Calculated properties

SevenNet-l3i5 (machine-learned potential) run on CaCdSi₂O₆ (space group C2/c, #15) finished: lowest optical phonon at the zone centre (negative if imaginary) = 74.33 cm⁻¹
DFT-PBE run on AlWN2 (space group P-3m1) finished: energy of formation = -0.60 eV/atom
PBE+D3(BJ) run on ordered W₀.₂₅Mo₀.₇₅S₁.₇₅Se₀.₂₅ (space group P3m1, #156), -4.5% uniaxial strain parallel to [11̄00] finished: volume = 17.1 Å³/atom
DFT-r2SCAN run on orthorhombic tridymite (SiO₂) (space group C222₁, #20) finished: calculated band gap = 6.33 eV; vs measured: SiO2 (quartz, P3121): band gap = 9.0 eV (approximate)
WC run on CsKWF₆ (space group P4₂/mmc, #131) finished: energy of formation = -2.67 eV/atom
PET-MAD-S 1.6 (machine-learned potential) run on ordered Cd₀.₂Zn₀.₈Se (space group I4̄m2, #119), -2.4% equibiaxial strain in (001) finished: energy relative to the unstrained cell = 6.458 meV/atom, mean in-plane stress, positive in tension = -1.854 GPa
DFT (LDA) run on ordered In₀.₅Ga₀.₅Se (space group I4/mcm, #140) finished: volume = 23.5 Å³/atom
RPBE run on double perovskite K₂AgSbCl₆ finished: volume = 32.9 Å³/atom
DFT-r2SCAN run on LiGaMo₂O₈ (space group P1̄, #2), -2.4% equibiaxial strain in (010) (remark: doubtful: two programs disagree under PBEsol) finished: lattice constant b = 7.202 Å, lattice constant c = 7.107 Å, strain normal to the (010) plane = 2.073 %; vs measured: LiGaMo2O8 (P-1): a = 6.723, b = 7.098, c = 7.258 Å (single crystal, 293 K, single-crystal diffraction, on the paper's own axes)
DFT-PBE run on B₂NSb (space group P3m1, #156), +2% equibiaxial strain in (0001) finished: lattice constant a = 3.293 Å, lattice constant c = 5.370 Å, density = 5.183 g/cm³, mean distance to the nearest neighbour = 1.808 Å, shortest distance from N to its first shell of neighbours = 1.544 Å, longest distance from N to its first shell of neighbours = 1.544 Å
PET-OMat-S (machine-learned potential) run on TiBiRu₂O₆ (space group R3, #146) finished: volume = 12.0 Å³/atom
DFT-PBE run on SbVSe₄, free-standing 2D crystal, -0.8% in-plane uniaxial strain perpendicular to the shortest lattice vector finished: work function = 5.31 eV
r2SCAN+D4 run on ordered In₀.₇₅Ga₀.₂₅Se (space group P3m1, #156), -2% equibiaxial strain in (0001) finished: hole mass (harmonic mean over directions) = 0.262 m_e
DFT-PBE run on Ag₃In₃BiSb (space group Pm, #6) finished: volume = 25.4 Å³/atom
LAK run on SnGeSiS₆ (space group Cc, #9), -2% equibiaxial strain in (001) finished: calculated smallest direct gap = 2.575 eV
PET-OMat-S (machine-learned potential) run on GeSi5 (space group P3m1), +2.25% biaxial strain in the (0001) plane, other dimensions held finished: lowest optical phonon at the zone centre (negative if imaginary) = 90.20 cm⁻¹